Calculated properties

crystal; space group; expt.; theory; bulk modulus [GPa]
KSr2ScCu2Zn2; P-6m2; -; r2SCAN+rVV10; 22
Ti3Fe2O8; P43212, tetragonal; -; r2SCAN+U; 132
Ca5Mg4N6; C2/m; -; r²SCAN; 94
Nb12O29; C2/m; -; r²SCAN; 169
YB3O6; P21, monoclinic; -; r²SCAN; 153
Mo13C10; Imm2, orthorhombic; -; PBEsol; 345
LiBS2; Pna21; -; r²SCAN; 72
C40 TaSi2; -; bulk modulus = 192.5 GPa (295 K, resonant ultrasound spectroscopy); r2SCAN+rVV10; 199